Simulation summary

Measurements on AlN (P63mc) find a volume of 10.43 Å³/atom (diffraction). We ran LDA on AlN [F-43m] and found that its mean atomic volume is 10.3 Å³/atom.

We ran PET-MAD-S 1.6+D3(BJ) (machine-learned potential) on BeZnGe2As4 [I-4, tetragonal] and found that its mean atomic volume is 20.9 Å³/atom.

We ran AM05 on half-Heusler ZrPdGe and found that its mean atomic volume is 18.8 Å³/atom.

Experimentally, PbHfO3 (Pbam) has a volume of 14.12 Å³/atom (diffraction). When PbHfO3 [P21/m, monoclinic] is calculated with TPSS, the mean atomic volume is 15.1 Å³/atom.

When In2Ga2BAs5 [I-4m2, tetragonal] (+3% axial strain in the [110] direction) is calculated with LDA, the mean atomic volume is 22.5 Å³/atom.

We ran PBEsol on Fr2Ga2Sb2O [C2/m] and found that its mean atomic volume is 30.7 Å³/atom.

We ran MS-PBEl on ScPdGe [P-62m, hexagonal] and found that its mean atomic volume is 17.1 Å³/atom.

When AlNbO4 [I-4m2] (+1% biaxial strain in the (001) plane) is calculated with PET-OMat-S (machine-learned potential), the mean atomic volume is 12.0 Å³/atom.

When Ta4Au [Fmmm] (-1% biaxial strain in the (010) plane) is calculated with HSE06, the mean atomic volume is 17.7 Å³/atom.

We ran MACE-MPA-0 (machine-learned potential) on SrAgCuSi2 [F222, orthorhombic] and found that its mean atomic volume is 19.3 Å³/atom.

When B4NPAs2 [Pm, monoclinic] is calculated with PBEsol, the mean atomic volume is 10.9 Å³/atom.

When Mg5CdTe3Se3 [Pmm2, orthorhombic] is calculated with HSE06, the mean atomic volume is 23.7 Å³/atom.

When La4Cr4SeS [C2/m] is calculated with HSE06 (remark: not the ground state; doubtful), the mean atomic volume is 23.0 Å³/atom.

When Ba2Cu2Cd2S5 [C2/m, monoclinic] is calculated with PET-OMAD-S+D3(BJ) (machine-learned potential), the mean atomic volume is 21.1 Å³/atom.

We ran HSE06 on B5P3Sb2 [R3m, rhombohedral] and found that its mean atomic volume is 14.0 Å³/atom.

When Ba2ZrSnO6 [Fm-3m, cubic] (at 6 GPa) is calculated with HSE06, the mean atomic volume is 13.9 Å³/atom.

When InCuSn [F-43m, cubic] is calculated with r2SCAN+rVV10, the mean atomic volume is 21.1 Å³/atom.

When NaLaTe2 [P-3m1] is calculated with r2SCAN, the mean atomic volume is 35.4 Å³/atom.

When In3AlSb2As2 [C2, monoclinic] is calculated with SevenNet-l3i5 (machine-learned potential), the mean atomic volume is 31.2 Å³/atom.

We ran SevenNet-l3i5 (machine-learned potential) on MgScCu2 [Fm-3m] (-1% biaxial strain in the (111) plane) and found that its mean atomic volume is 15.9 Å³/atom.

When Sr3As2P [P-62m, hexagonal] is calculated with HISS+SOC, the mean atomic volume is 29.8 Å³/atom.

When ScSi2TaO8 [I-4m2, tetragonal] is calculated with PBEsol, the mean atomic volume is 10.3 Å³/atom.

When TaW2B6 [R-3m] (-1.5% uniaxial strain along [11-20]) is calculated with r2SCAN, the mean atomic volume is 8.8 Å³/atom.

When ZrTiNi2Ge4 [P4mm, tetragonal] (at 10 GPa) is calculated with MACE-MPA-0 (machine-learned potential), the mean atomic volume is 14.6 Å³/atom.